PBEsol predicts that Mo5RuAl2 in P-4m2 (+0.8% biaxial strain in the (110) plane) has a ΔE vs. the undeformed cell of 2.413 meV/atom and a ⟨σ_∥⟩ (tension positive) of 3.393 GPa.
LDA (VWN) gives rock-salt TiN in Fm-3m a density of states N(E) averaged over approximately E_F ± 0.2 eV of 0.423 states/eV per atom and a Fermi velocity averaged over the Fermi surface of 7.024 10⁵ m/s.
GW (G0W0@PBEsol) predicts that InAlP2 in P-4m2 (+2% uniaxial strain along [001], other dimensions held) has a calculated lowest direct band-gap energy E_dir of 2.293 eV. Experimentally, Al0.5In0.5P (alloy, F-43m) has a smallest direct gap of 2.61 eV (film, 6e+17 carriers per cm³, p-type cladding layer in laser structure, photoreflectance).
PET-MAD-S 1.6 (machine-learned potential) predicts that CdAl in Fd3̄m has an average volume per atom of 19.5 Å³/atom.
PBEsol predicts that NiAl₂ in P3̄m1 has a density of states N(E) averaged over approximately E_F ± 0.2 eV of 0.385 states/eV per atom and a Fermi velocity averaged over the Fermi surface of 6.346 10⁵ m/s.
PBE predicts that Ag₃Cu₃N₂ in P4̄m2 (under uniaxial strain of -1.5% in the [110] direction) has a reciprocal of the direction-averaged inverse hole effective mass of 0.263 m_e, a ΔE vs. the undeformed cell of 0.581 meV/atom and an axial stress under uniaxial loading (tensile positive) of -0.710 GPa.
PET-OMAD-S+D3(BJ) (machine-learned potential) gives Zn₆SSe₅ in Cm a lowest optical-branch frequency at the BZ center (negative for an imaginary mode) of 45.58 cm⁻¹.
PBE gives Li₄In₂GaAs in R3̄m a calculated VBM–CBM gap of 0.00 eV.
PBE0 gives Ge7Si in P3m1 (-0.5% biaxial strain in the (0001) plane) a calculated VBM–CBM gap of 1.20 eV.
LDA gives Zn3SeTe2 in Imm2 (remark: without LO-TO splitting) a top zone-centre optical mode of 225 cm⁻¹.
PET-MAD-S 1.6 (machine-learned potential) predicts that hafnium silicon selenide (HfSiSe) in P4/nmm (remark: without LO-TO splitting) has a top zone-centre optical mode of 338 cm⁻¹.
GFN1-xTB (tight binding) gives wurtzite CuCl in P63mc (-1.5% biaxial strain in the (0001) plane) a calculated lowest direct band-gap energy E_dir of 1.767 eV. In the lab, unstrained CuCl (zincblende, F-43m) shows a band gap of 3.43 eV (4.2 K, direct).
PBE predicts that MgCd₂STe₂ in Imm2 (+2% biaxial strain parallel to (100)) (remark: doubtful) has a low-frequency dielectric constant of 11.2.
SevenNet-l3i5 (machine-learned potential) predicts that HZO (HfZrO₄) in Cmmm (+1.5% biaxial strain parallel to (001)) has a ΔE vs. the undeformed cell of 5.797 meV/atom and a ⟨σ_∥⟩ (tension positive) of 4.669 GPa.
PBE predicts that TaNbAsP in Imm2 (+1.6% biaxial strain parallel to (001)) has a unit-cell parameter a of 3.444 angstrom, a unit cell dimension b of 3.471 angstrom, a cell parameter along the c axis of 11.44 angstrom, a volumetric mass density of 9.221 g/cc, a mean nearest-neighbour distance of 2.579 angstrom and a shortest Ta–neighbor distance in the first coordination shell of 2.543 angstrom.
PBE+D3(BJ) predicts that Ba₃ZnP₂S in P4/mmm has a calculated VBM–CBM gap of 0.43 eV.
LDA gives Li8TiO6 in P63cm a calculated lowest direct band-gap energy E_dir of 4.314 eV.
r²SCAN gives CuVGe2O6 in C2/c a calculated gap between occupied and unoccupied bands at the sampled k-points (may overestimate the band gap, reported as 0 below 0.1 eV) of 0.34 eV.
r²SCAN gives CsCl-type ruthenium monosilicide in Pm3̄m an average volume per atom of 12.4 Å³/atom.
GW (G0W0@PBE) predicts that InScN2 in P3m1 (on the lattice of InAlN2) has a calculated lowest direct band-gap energy E_dir of 2.743 eV.
LAK predicts that RuNi₂Si in Fm3̄m (using the RuNi₂Ge cell parameters) has a net spin moment of 0.65 μ_B/atom.
GLLB-SC gives MgZnO₂ in P3m1 (+2% biaxial strain parallel to (101̄0)) (remark: doubtful) a reciprocal of the direction-averaged inverse hole effective mass of 1.026 m_e.
PBEsol gives GaAl₄P₅ in Cm (+2% biaxial strain parallel to (001)) a calculated VBM–CBM gap of 1.25 eV.
PBE predicts that Er₁₄CrSn₂As₁₂ in R3 has an E_form of -1.00 eV/atom.
PBEsol gives FeHf₂NbO₈ in Cmm2 (remark: doubtful) an effective mass of electrons of 1.79 m_e.
mBJ gives InSbSe₃ in R3m an effective mass of electrons of 0.21 m_e.
LDA predicts that a two-dimensional (2D) nanosheet of Hf₂TaSe₆ (in-plane ε_xx = ε_yy = +3.2%) has a work function φ of 5.22 eV.
PBEsol predicts that manganese dioxide (MnO₂) in Pnnm (under uniaxial strain of +2% in the [001] direction) has an average volume per atom of 9.1 Å³/atom. When unstrained MnO2 (P42/mnm) is measured, the volume is 9.30 Å³/atom (diffraction).
PBE predicts that CsMgF3 in Pm-3m has a lowest optical-branch frequency at the BZ center (negative for an imaginary mode) of 140.5 cm⁻¹, an average electronic part of the relative permittivity of 2.427, a directionally averaged long-wavelength refractive index of 1.558 and a birefringence n_∥ − n_⊥ relative to the optic axis of 0.000.
rev-vdW-DF2 gives W₂S₃Te in P3m1 an average volume per atom of 19.6 Å³/atom.
r²SCAN predicts that CrPdOSe in Pm has a density of states N(E) averaged over approximately E_F ± 0.4 eV of 0.490 states/eV per atom and a max. atomic spin moment m_s of 2.725 Bohr magnetons.
PBEsol predicts that Ni₄TiGeO₈ in F4̄3m (remark: not the ground state; without LO-TO splitting) has a top zone-centre optical mode of 712 cm⁻¹.